Calculated properties

r2SCAN meta-GGA predicts that indium nitride has an atomic volume of 15.6 A^3/atom. As measured, InN (P63mc) has a volume of 15.39 Å³/atom (diffraction).

DFT (PBEsol) predicts that Cs2Zn2Te5 (space group C2/m) has a net magnetization of 0.00 μB/atom.

r2SCAN meta-GGA gives La2ZnO4 (space group I4/mmm) (remark: or more) a mh* along the heaviest direction of 50 mₑ.

r2SCAN meta-GGA gives YScB4 (space group Pmmm) an atomic volume of 11.1 A^3/atom.

HSE06 hybrid DFT predicts that Ra2PbF6 (space group Imm2) has an atomic volume of 20.5 A^3/atom.

r2SCAN meta-GGA gives KTi2OTe2 (space group P4/mmm) a maximum local magnetic moment of 0.72 μB, a μ0M of 0.00 T, a modulus of the electron spin polarization P(EF) of 0.0 % and an energy by which FM order is favored over the best competing order of -37.5 meV per magnetic atom.

an independent-particle absorption spectrum (r2SCAN, shifted to HSE06's gap) predicts that NaAgTa2O6 (space group R3) (gap: HSE06, wavelength: 1310, thickness: 500) has a calculated absorption onset relative to the band gap of 0.11 eV, a difference in optical absorption threshold between polarizations of 0.05 eV, an α(1310 nm) of 0.00 per μm, a theoretical maximum solar cell efficiency for a film 500 nm thick of 0.4 %, a RI at 1310 nm of 2.18 and a 1310 nm birefringence of 0.012.

HSE06 hybrid DFT predicts that KAg3O2 (space group Ibam) has a calculated smallest valence-to-conduction band separation at the same k-point of 1.75 eV.

r2SCAN meta-GGA gives ThMgNi4 (space group F-43m) a net magnetization of 0.00 μB/atom.

r2SCAN meta-GGA gives Rb2CdO2 (space group Pbcn) a net magnetization of 0.00 μB/atom.

r2SCAN meta-GGA predicts that zircon-type ZrSiO4 has a static εr of 12.4. When it is measured, the static permittivity is 12 (zircon, 293 K).

an independent-particle absorption spectrum (r2SCAN, shifted to HSE06's gap) gives ordered K0.5Na0.5AuH3 (space group P4/m) an ε∞ (IPA) of 4.37, a long-wavelength birefringence in the independent-particle approximation of 0.109, a long-wavelength refractive index (IPA) of 2.09, a Vd of 9.9, a difference in optical absorption threshold between polarizations of 0.40 eV and a calculated absorption onset relative to the band gap of 0.23 eV.

phonons alone in r2SCAN, at 300 K predicts that MgRh2Ga (space group Fm-3m) has an electron MFP at room temperature from r²SCAN of 34.0 nm.

r2SCAN meta-GGA predicts that AgBiO2 (space group P21/m) (remark: without LO-TO splitting) has a top zone-centre optical mode of 572 cm⁻¹.

r2SCAN meta-GGA predicts that Ba2Y6Mg7 (space group I4/mmm) has a ρ of 3.45 g cm⁻³, an E_coh of 2.80 eV atom⁻¹ and a DOS at EF of 0.849 per eV per atom.

r2SCAN+rVV10 gives NbSe2Cl2 (space group C2/m) a ρ of 4.57 g cm⁻³ and an E_coh of 4.12 eV atom⁻¹.

Boltzmann equation in PET-OMAD, on a structure that the potential relaxed and DFT didn't predicts that InGaO3 (space group R3c) (temperature: 300) has a mean phonon thermal conductivity κph at room temperature from the Peierls-Boltzmann equation with a learned interatomic potential of 9.63 W/mK, a lattice thermal conductivity along the most conductive direction at room temperature from the Boltzmann transport equation with a machine-learned potential of 9.72 W/mK, a smallest principal value of the MLIP-based BTE lattice thermal conductivity tensor at room temperature of 9.59 W/mK, an anisotropy factor κ_lat(max)/κ_lat(min) at room temperature from the BTE with MLIP force constants of 1.01, an average lattice thermal conductivity without isotope scattering at room temperature from the Boltzmann transport equation with a machine-learned interatomic potential of 9.66 W/mK and a mean frequency-normalised phonon linewidth at room temperature from MLIP-based Boltzmann transport of 2.3 %.

r2SCAN meta-GGA predicts that Ti4CN3 (space group R-3m) has an atomic volume of 9.6 A^3/atom.

r2SCAN meta-GGA gives LaLuSc4Ru2 (space group Cm) (remark: the magnetic order is undecided) a maximum local magnetic moment of 0.06 μB, a μ0M of 0.02 T, a modulus of the electron spin polarization P(EF) of 4 % and an energy by which FM order is favored over the best competing order of 0.4 meV per magnetic atom.

HSE06 hybrid DFT predicts that KTeSe (space group P41212) has a calculated smallest valence-to-conduction band separation at the same k-point of 2.23 eV.

r2SCAN meta-GGA gives half-Heusler TaFeSb (space group F-43m) an electron density-of-states effective mass of 0.80 mₑ, a lightest principal electron mass of 0.38 mₑ, an electron effective mass in the heaviest direction of 0.38 mₑ, an energy separation to the next conduction band at the CBM of 0.36 eV, a valence-band DOS effective mass of 4.00 mₑ and a minimum eigenvalue of the hole effective-mass tensor of 0.99 mₑ.

r2SCAN meta-GGA predicts that PrTmCo2O6 (space group R3) has a ρ of 8.32 g cm⁻³ and an E_compound − E_competing phases of 53 meV/atom.

r2SCAN+rVV10 predicts that NaSnN (space group P63mc) has a calculated VBM–CBM gap of 1.51 eV.

DFT (PBEsol) gives ScNiZnAl (space group F-43m) a bulk resistivity at room temperature of 24.5 μΩ-cm.